Simulation summary

B3LYP predicts that half-Heusler HfCoSb has a mean atomic volume of 19 Å^3/atom.
BEEF-vdW gives orthorhombic SrGa₂S₄ (space group Fddd) a mean atomic volume of 25 Å^3/atom.
When RbCl (Fm-3m) is measured, the volume is 35.60 Å³/atom (diffraction). vdW-DF2 gives rock-salt RbCl (space group Fm-3m) a mean atomic volume of 37 Å^3/atom.
In experiments on GeS2 (Fdd2), the volume is 24.82 Å³/atom (diffraction). DFT (r2SCAN) predicts that orthorhombic GeS2 (space group Fdd2) has a mean atomic volume of 27 Å^3/atom.
Experiment gives CaBi2 (Cmcm) a volume of 30.82 Å³/atom (diffraction). DFT (LDA) predicts that orthorhombic CaBi₂ (space group Cmcm) has a mean atomic volume of 29 Å^3/atom.
As measured, Ag7AsS6 (P213) has a volume of 20.52 Å³/atom (diffraction). SCAN predicts that Ag7AsS6 (space group P213) has a mean atomic volume of 21 Å^3/atom.
When USi2 (I41/amd) is measured, the volume is 18.14 Å³/atom (diffraction). r2SCANh predicts that alpha-USi₂ has a mean atomic volume of 19 Å^3/atom.
DFT (PBE) predicts that full-Heusler Ru₂MnSi has a mean atomic volume of 13 Å^3/atom.
Experimentally, Ag2MoI4O14 (C2/c) has a volume of 14.80 Å³/atom (293 K, diffraction). MS2 gives monoclinic Ag₂MoI₄O₁₄ (space group C2/c) a mean atomic volume of 15 Å^3/atom.
Measurements on TmAu2 (I4/mmm) find a volume of 19.69 Å³/atom (diffraction). BEEF-vdW predicts that tetragonal TmAu₂ (space group I4/mmm) has a mean atomic volume of 21 Å^3/atom.
Measurements on Sr2YbNbO6 (P21/c) find a volume of 13.83 Å³/atom (295 K, diffraction). DFT (PBEsol) predicts that monoclinic double perovskite Sr₂YbNbO₆ has a mean atomic volume of 14 Å^3/atom.
In the lab, Cs2SnI6 (Fm-3m) shows a volume of 43.67 Å³/atom (293 K, diffraction). vdW-DF2 gives vacancy-ordered double perovskite Cs₂SnI₆ a mean atomic volume of 49 Å^3/atom.
Experimentally, TaMn2 (P63/mmc) has a volume of 13.26 Å³/atom (diffraction). PET-OMat (a learned potential that was trained on PBE), at its own relaxed structure and not DFT's gives TaMn₂ Laves phase a mean atomic volume of 13 Å^3/atom.
DFT (r2SCAN) gives LaNiC2 (space group Amm2) a mean atomic volume of 14 Å^3/atom.
In the lab, TlSbS2 (P-1) shows a volume of 26.66 Å³/atom (diffraction). DFT (PBEsol) predicts that triclinic TlSbS₂ has a mean atomic volume of 26 Å^3/atom.
Measurements on NiSe2 (Pa-3) find a volume of 17.65 Å³/atom (diffraction). revTPSS gives penroseite (NiSe₂) a mean atomic volume of 17 Å^3/atom.
hybrid DFT (HSE06) gives CdSc2S4 (space group Fd-3m) a mean atomic volume of 22 Å^3/atom.
DFT (PBEsol) predicts that LuAu2 (space group I4/mmm) has a mean atomic volume of 19 Å^3/atom.
Measurements on LiGaS2 (Pna21) find a volume of 19.90 Å³/atom (diffraction). LAK predicts that orthorhombic LiGaS₂ (space group Pna2₁) has a mean atomic volume of 20 Å^3/atom.
Experimentally, HoIr (Pm-3m) has a volume of 19.36 Å³/atom (diffraction). B3LYP predicts that HoIr (space group Pm-3m) has a mean atomic volume of 20 Å^3/atom.
Measurements on LiSrBO3 (P21/c) find a volume of 11.64 Å³/atom (diffraction). DFT (r2SCAN) predicts that monoclinic LiSrBO₃ (space group P2₁/c) has a mean atomic volume of 12 Å^3/atom.
In experiments on CsGdCdSe3 (Cmcm), the volume is 31.48 Å³/atom (153 K, diffraction). r2SCAN+D4 gives CsGdCdSe3 (space group Cmcm) a mean atomic volume of 32 Å^3/atom.
As measured, CuCd(SeO3)2 (P21/c) has a volume of 14.13 Å³/atom (293 K, diffraction). r2SCAN+U predicts that CuCd(SeO3)2 (space group P21/c) has a mean atomic volume of 14 Å^3/atom.
In the lab, Ba2In2Se5 (Pbca) shows a volume of 30.57 Å³/atom (diffraction). BEEF-vdW gives Ba2In2Se5 (space group Pbca) a mean atomic volume of 33 Å^3/atom.
Experiment gives CsO2 (I4/mmm) a volume of 24.55 Å³/atom (diffraction). vdW-DF-cx gives tetragonal CsO2 (space group I4/mmm) a mean atomic volume of 23 Å^3/atom.
vdW-DF2 gives L12 Mn3Ir (space group Pm-3m) a mean atomic volume of 13 Å^3/atom.
As measured, GaV4Se8 (F-43m) has a volume of 20.02 Å³/atom (diffraction). DFT (PBEsol) gives cubic GaV₄Se₈ a mean atomic volume of 20 Å^3/atom.
In the lab, NaSb (P21/c) shows a volume of 29.80 Å³/atom (diffraction). DFT (PBE) predicts that monoclinic NaSb (space group P2₁/c) has a mean atomic volume of 30 Å^3/atom.
When Ni2ZrSn (Fm-3m) is measured, the volume is 15.38 Å³/atom (diffraction). BEEF-vdW gives full-Heusler Ni₂ZrSn a mean atomic volume of 16 Å^3/atom.
In the lab, CsGeB3O7 (Pna21) shows a volume of 13.69 Å³/atom (293 K, diffraction). DFT (PBEsol) predicts that CsGeB3O7 (space group Pna21) has a mean atomic volume of 14 Å^3/atom.
In experiments on TaPd3 (I4/mmm), the volume is 15.01 Å³/atom (diffraction). BLYP predicts that D022 TaPd₃ (space group I4/mmm) has a mean atomic volume of 16 Å^3/atom.
In the lab, Li2ZrF6 (P-31m) shows a volume of 11.12 Å³/atom (diffraction). r2SCAN+rVV10 gives trigonal Li₂ZrF₆ a mean atomic volume of 11 Å^3/atom.